Simulation summary

When a Zr–Sn defect pair (Zr_Ga–Sn_Ga) in monoclinic Ga2O3 is calculated with HSE06 hybrid DFT (remark: at or just beyond a band edge in HSE06), the ε(0/2+) − Ev is 4.28 eV and the Ec − ε(0/2+) is -0.10 eV. We ran HSE06 hybrid DFT on Zn on In's site next to Zn on In's site in bixbyite In2O3 in Ia-3 and found that its spin magnetic moment in the 0 charge state is 0 μB and its spin magnetic moment in the -2 charge state is 0 μB. We ran r2SCAN+rVV10 on C4N6 in Cmce, orthorhombic and found that its V/N is 13.3 Å³/atom. In experiments on it, the volume is 14.21 Å³/atom (150 K, diffraction). We ran r2SCAN+rVV10 on CsPd2Bi2 in C2/m, monoclinic and found that its nearest-neighbour Pd–Bi distance is 2.70 Å and its nearest-neighbour Cs–Pd distance is 3.79 Å. We ran r2SCAN meta-GGA on the (01-11) surface of Mg3Ta6O11 in P-3m1 (ending in Mg over Ta, from the bulk band edges) and found that its VBM depth below vacuum is 2.20 eV. When the (20-1) facet of YAlSe3 in Pm, monoclinic (outermost layer AlSe (out of AlSe2), subsurface Se, from the bulk band edges) is calculated with r2SCAN+rVV10, the VBM depth below vacuum is 6.38 eV. When the (001) surface of Li2SnS3 in C2/c (ending in half a plane of Li over 3 S, from the bulk band edges) is calculated with HSE06 hybrid DFT, the conduction band minimum below the vacuum level is 2.74 eV. We ran PBE0 on Y on Ca's site next to Y on Ca's site in CaF2 in Fm-3m and found that its binding energy of the complex for (Y_Ca–Y_Ca)²⁺ from Y_Ca¹⁺ + Y_Ca¹⁺ (energy released on pairing) is -0.51 eV.